Calculated properties

compound & space group & case & functional & atomic volume [Å³ per atom] & measured \\
\hline
rock-salt ZnO & Fm-3m & at 12 GPa & DFT (PBEsol) & 9.2 & ZnO (P63mc) at ambient pressure: volume 11.90 Å³/atom (298 K, diffraction) \\
B2 cobalt monoaluminide & - & (001) plane strained biaxially by +1.6% & EAM (force field) & 13.2 & - \\
ordered Sc$_{0.25}$In$_{0.75}$N & #221 & - & DFT (PBEsol) & 12.3 & - \\
LaB6 & Pm-3m & +2% uniaxial strain along [001] & SevenNet-0 (machine-learned potential) & 10.4 & unstrained LaB6 (Pm-3m): volume 10.26 Å³/atom (diffraction) \\
hcp Re & P63/mmc & - & PET-OMAD-S (machine-learned potential) & 14.6 & volume 14.71 Å³/atom (diffraction) \\
trigonal yttrium oxide fluoride & - & - & r2SCAN meta-GGA & 13.1 & volume 13.10 Å³/atom (diffraction) \\
ordered Ba$_{0.75}$Sr$_{0.25}$Cl$_{2}$ & #221 & - & PET-OMAD-S (machine-learned potential) & 30.7 & - \\
indium(III) nitride (InN) & #36 & - & PET-OMAD-S (machine-learned potential) & 15.5 & InN (P63mc): volume 15.39 Å³/atom (diffraction) \\
fcc calcium metal & - & under an applied pressure of 3 GPa & DFT (PBEsol) & 35.4 & Ca (Fm-3m) at ambient pressure: volume 43.93 Å³/atom (298 K, diffraction) \\
chalcopyrite lithium gallium ditelluride & - & under an applied pressure of 2 GPa & PET-OMAD-S (machine-learned potential) & 27.6 & - \\
NbVMo & #107 & - & r2SCAN meta-GGA & 15.6 & - \\
KLiS & #129 & - & WC & 21.2 & - \\
body-centered cubic vanadium metal & - & under an applied pressure of 6 GPa & PET-OMAD-S (machine-learned potential) & 12.5 & V (Im-3m) at ambient pressure: volume 13.88 Å³/atom (diffraction) \\
tetragonal calcium disilicide & - & - & r2SCAN meta-GGA & 20.4 & CaSi2 (P-3m1): volume 22.25 Å³/atom (diffraction) \\
CaGaSiH & #156 & (0001) plane strained biaxially by +3% & DFT (PBEsol) & 17.1 & unstrained CaGaSiH (P3m1): volume 17.26 Å³/atom (diffraction) \\
antifluorite dipotassium telluride & - & - & PET-OMAD-S (machine-learned potential) & 44.2 & volume 46.50 Å³/atom (diffraction) \\
SiSn & P-6m2 & - & r2SCAN meta-GGA & 27.1 & - \\
ordered Ga$_{0.5}$Al$_{0.5}$N & #156 & - & DFT (PBE) & 11.2 & - \\
hcp magnesium metal & - & - & DFT-LDA & 21.5 & volume 23.24 Å³/atom (diffraction) \\
Hf2Ge & I4/mcm & - & DFT (PBE) & 19.4 & - \\
rock-salt lithium fluoride & - & - & DFT-LDA & 7.5 & volume 8.17 Å³/atom (diffraction) \\
body-centered cubic potassium metal & - & - & DFT-LDA & 62.4 & volume 72.23 Å³/atom (78 K, diffraction) \\
SrHgO$_{2}$ & #166 & - & PET-OMat-S (machine-learned potential) & 21.1 & SrHgO2 (P3221): volume 20.14 Å³/atom (diffraction) \\
gamma-TiCu & #129 & - & AM05 & 13.8 & volume 14.22 Å³/atom (diffraction) \\